Al$_4$NP$_2$As in P$\bar{4}$m2; GFN1-xTB (tight binding); elastic constant C44: 38.67 GPa; Poisson's ratio (Hill average): 0.308; Vickers hardness (empirical estimate): 4.871 GPa; longitudinal speed of sound in a polycrystal: 6.415 km/s; transverse speed of sound in a polycrystal: 3.378 km/s; elastic Debye temperature: 421.4 K
Al$_5$P$_2$SbAs$_2$ in C2; PBEsol; mean electronic relative permittivity: 9.713; long-wavelength refractive index (mean over directions): 3.117
Rh$_5$Mg in R32, -1.2% (0001) biaxial strain; PBEsol (remark: without LO-TO splitting); highest zone-center phonon: 340 cm-1
GaLa$_7$O$_{12}$ in P1; r²SCAN (remark: doubtful: the cell and its end members may not have kept one structure); energy of mixing from La2O3 and Ga2O3 in the Pbcn structure: 29.35 meV/atom
Mn$_3$Ti$_5$Ge$_4$ in C2/m; r²SCAN (remark: doubtful); density of states within about 0.4 eV of the Fermi level: 0.681 states/eV per atom; spin polarisation near the Fermi level: -8.35 %; highest zone-centre vibration of the computed cell: 325.8 cm⁻¹; largest spin moment on one atom: 3.024 μB
NbP in R3m, on the lattice of ZrP; HSE06; calculated band gap: 0.0 eV [experiment: unstrained NbP (non-centrosymmetric tetragonal, I41md): band gap = 0 eV (metallic, no gap)]
Al$_2$GaLa$_2$Ge in P$\bar{6}$m2, +0.5% (0001) biaxial strain; PBEsol; lowest optical phonon at the zone centre (negative if imaginary): 47.50 cm⁻¹
AuRb$_3$SeS in R3c, with the lattice vectors of K$_3$AuSeS; TPSSh; calculated smallest direct gap: 3.328 eV
Pd$_2$Ti in I4/mmm, [100] axis strained uniaxially by +1%; LAK; volume: 16 Å³/atom
Bi$_3$GaHf$_2$ in P$\bar{4}$m2, -3% (001) biaxial strain; PBEsol; volume: 23 Å³/atom
Al$_2$Ga$_3$Sb$_5$ in Imm2; PBEsol; volume: 29 Å³/atom
W$_2$NbTa$_3$C$_3$ in P3m1; rev-vdW-DF2; density of states within about 0.2 eV of the Fermi level: 0.351 states/eV per atom